DFT results

Crystal	Space group	System	Method	Remark	Result	experimental value
HfSnO4	Cmmm	-	r²SCAN	-	V/N 12 Å3/atom	-
sulfur (S)	Cmmm	(001) surface, 12.9 Å thick layer	LDA	-	density of electronic states g(E) within roughly 0.2 eV on either side of the Fermi level 0.457 states/eV per atom	-
HfZrN2	P-6m2	(11-20) surface, 6.3 Å thick layer	optB88-vdW	doubtful: it includes the strain energy of another functional's geometry	E_surf 2.8 J m⁻²	-
FeCu5PtNi	Amm2	-	EAM (force field)	-	S-wave velocity of the polycrystalline material 2.159 km s⁻¹; ΘD (elastic) 317.8 K	-
TiO2-II	Pbcn	-	PBEsol	-	V/N 10 Å3/atom	TiO2 (P42/mnm): volume = 10.41 Å³/atom (diffraction)
InGaAlSb3	Imm2	(010) surface, 6.7 Å thick layer	PBEsol	doubtful	work function φ 4.7 eV	-
Ni2TlSe2	I4/mmm	S substituting for Se, 1 in 10	PBEsol	-	density of electronic states g(E) within roughly 0.4 eV on either side of the Fermi level 0.929 states/eV per atom	-
CaSnGeO5	C2/c	-	SevenNet-0 (machine-learned potential)	-	heat of formation -2.1 eV per atom	-
calcium monosilicide (CaSi)	-	(001) film, approximately 8 Å thick	r²SCAN+D3(BJ)	-	work function φ 3.5 eV	-
AlSc2N3	Immm	(001) surface, 18.5 Å thick layer	revPBE	doubtful: it includes the strain energy of another functional's geometry	E_surf 2.6 J m⁻²	-
CuInSSe	Cc	(010) surface, 4.1 Å thick layer	MACE-MPA-0+D3(BJ) (machine-learned potential)	-	E_surf 0.5 J m⁻²	-
CdZn4STe4	Imm2	-	PBE	-	hole effective mass (harmonic mean over directions) 0.186 m_e; shear modulus (VRH average) 21.39 GPa; VRH-averaged elastic modulus E 55.41 GPa	-
CoNi2Si6	P-3m1	(10-10) surface, 13.1 Å film	PBEsol	-	average nearest-neighbor distance ⟨dNN⟩ 2.276 Å; distance between the top and bottom atomic planes of the slab 11.92 Å; shortest interatomic distance 2.220 Å	-
Ge2Y2Te5	P-3m1	neutral vacancy on the Te sublattice (next to 3 Ge and 3 Y), pure-element reservoirs, 36-atom supercell	WC	doubtful: it includes the strain energy of another functional's geometry	formation energy E_f 2.8 eV	-
Al2SeS	P-6m2	Fe substituting for Al (next to 1 Al and 3 S), 1 in 16	HSE06	doubtful	computed largest energy gap near the Fermi level 1.022 eV	-
Pt3TeSe5	P3m1	neutral vacancy on the Pt sublattice (site 2 of 3), pure-element reservoirs, 36-atom supercell	LDA	doubtful: it includes the strain energy of another functional's geometry	formation energy E_f 2.4 eV	-
Mo2S3Se	P3m1	neutral interstitial F atom, pure-element reservoirs, 24-atom supercell	PET-MAD-S 1.6+D3(BJ) (machine-learned potential)	-	formation energy E_f -1.2 eV	-
magnesium titanate (MgTiO3)	C2/m	(001) surface, 17.8 Å thick layer	r²SCAN	-	computed bandgap energy 2.5 eV	bulk MgTiO3 (geikielite, R-3): band gap = 3.7 eV
Zr2AlN MAX phase	-	neutral interstitial H atom, pure-element reservoirs, 32-atom supercell	revPBE	doubtful: it includes the strain energy of another functional's geometry	formation energy E_f -0.1 eV	-
YCN	C2/m	(010) surface, 9.3 Å film	HSE06	-	computed smallest direct gap 1.125 eV	-
MgZn2S3	P3m1	(11-20) surface, 7.7 Å film	PW91	-	computed smallest direct gap 2.737 eV	-
CoPtSi2	Pmc2_1	(010) surface, 11.8 Å thick layer	LDA	doubtful: it includes the strain energy of another functional's geometry	E_surf 2.6 J m⁻²	-
Li2AgSn	F-43m	Mg substituting for Ag, 1 in 8	PBE	-	ΔE_sub 0.1 eV	-
SnGeS2Se2	Pm	-	PBE+D3(BJ)	-	minimum optical phonon frequency ω_min at the Γ point (imaginary modes negative) 73.83 cm⁻¹	-